Simulation summary

- D022 VNi3 [I4/mmm]: DFT-r2SCAN V/N 10.8 Å3/atom; vs measured: volume = 11.31 Å³/atom (diffraction)
- LaCo5 [Imma]: DFT-r2SCAN logarithmic volume derivative of the magnetic moment 0.63, bulk modulus −V(∂P/∂V) 124 GPa; vs measured: LaCo5 (hexagonal CaCu5-type, P6/mmm): bulk modulus = 104 GPa (powder, 300 K, angle-dispersive synchrotron x-ray diffraction in diamond anvil cell)
- K2UO3S [Immm]: DFT-r2SCAN NN U–O separation 1.88 Å, NN K–O separation 2.64 Å, NN U–S separation 2.72 Å
- Zn2InSb2 [P-3m1]: r²SCAN+rVV10 (remark: elastically unstable) density ρ 6.63 g/cm^3
- HoMnTeO6 [C2/c]: r²SCAN+U NN Te–O separation 1.89 Å, NN Mn–O separation 1.94 Å, NN Ho–O separation 2.24 Å
- CaRh2Ga2 [P4/mbm]: DFT-r2SCAN interband contribution to ε_2 at 3 eV 12, interband contribution to ε_2 at 5 eV 9.0
- FrRb3Na2Bi2 [P3m1]: r²SCAN+rVV10 V_zz(Fr) -7.60 ×10²¹ V/m², Fr quadrupolar asymmetry parameter η_Q 0.00
- MnCo4Al5 [P4/mmm]: DFT-r2SCAN compression modulus 150 GPa
- C21H14INO2S [P-1]: r²SCAN+rVV10 Bader partial charge averaged over C sites -0.01 e, Bader partial charge averaged over H sites 0.07 e, Bader partial charge averaged over O sites -1.36 e, Bader partial charge averaged over N sites -1.36 e, Bader partial charge averaged over S sites 3.08 e, Bader partial charge averaged over I sites 0.20 e
- Mg2RhGe [P63/mmc]: DFT-r2SCAN real part of the dielectric function at 633 nm -1.0, ε_2 at 633 nm 16
- PtAu2In4 [P-1]: DFT-r2SCAN Pt 5d orbital occupancy per atom 9.1, E_F-referenced center of mass of the occupied Pt 5d partial DOS -3.34 eV, Au 5d orbital occupancy per atom 9.6, E_F-referenced center of mass of the occupied Au 5d partial DOS -4.90 eV, In 5s orbital occupancy per atom 1.3, E_F-referenced center of mass of the occupied In 5s partial DOS -5.33 eV
- K3BaI4 [P63/mmc]: r²SCAN+rVV10 V/N 42.9 Å3/atom
- SnBi2As3 [I4/mmm]: r²SCAN+rVV10 L* value 95, CIELAB a* (+ red, − green) 0.00, colour coordinate b* -1, CIELAB chroma C* 1
- CaInGa3 [Pmn21]: DFT-r2SCAN NN In–Ga separation 2.64 Å, closest Ga–Ga contact distance 2.68 Å, NN Ca–Ga separation 2.97 Å
- Cs3Re3S4I4 [Fm-3m]: r²SCAN+rVV10 ratio of bulk to shear moduli (K/G) 1.57, longitudinal sound velocity 2.07 km/s, transverse speed of sound 1.22 km/s, Debye-averaged speed of sound 1.35 km/s, Debye temperature 123 K, glass limit of κ_lat 0.23 W m⁻¹ K⁻¹
- CaGaTeO6 [P-31c]: DFT-r2SCAN saturation magnetic polarisation J_s 0.10 T, electron spin polarisation at ε_F -100 %